With LDA, we obtain for SrCaPd$_{6}$Ga [No. 8] a computed band gap of 0.0 eV.
With HSE06, we obtain for PtPd$_{3}$Ag$_{2}$ [No. 11] a computed band gap of 0.0 eV.
Calculations on thallium manganese chloride [No. 62] with optPBE-vdW yield a computed band gap of 1.8 eV.
Calculations on the (110) surface of UAu2Al2 [Cmme] (4.3 Å film) with HSE06 (remark: not the ground state) yield a computed band gap of 0.0 eV.
With HSE03, we obtain for the (101) surface of Hf2Ge [I4/mcm] (10.2 Å film) a computed band gap of 0.0 eV. As measured, bulk Hf2Ge (I4/mcm) has a band gap of 0 eV (metallic, no gap).
With PBEsol, we obtain for MoRu(100) surface [No. 5] (slab thickness = 7.0 Å) a computed band gap of 0.0 eV. As measured, bulk Mo0.5Ru0.5 (alloy) has a band gap of 0 eV (a metal, no gap).
Calculations on CsS$_{3}$ [No. 2] with rSCAN yield a computed band gap of 2.0 eV.
With GW (G0W0 from PBEsol), we obtain for Rb$_{2}$SnBr$_{2}$Cl$_{4}$ [No. 139] a computed band gap of 4.2 eV.
With HSE06, we obtain for Cs2NaLiGe2F12 [C2] a computed band gap of 8.4 eV.
With HSE12s, we obtain for PdPtCu$_{2}$ [No. 123] a computed band gap of 0.0 eV.
With HSE06, we obtain for BaAl$_{2}$Te$_{4}$(101) surface [No. 125] (slab thickness = 13.1 Å) a computed band gap of 2.5 eV.
Calculations on InAl$_{4}$As$_{3}$Sb$_{2}$(100) surface [No. 5] (slab thickness = 4.7 Å) with PBEsol (remark: doubtful: the gap is so narrow that the bands may be crossed or inverted) yield a computed band gap of 0.1 eV.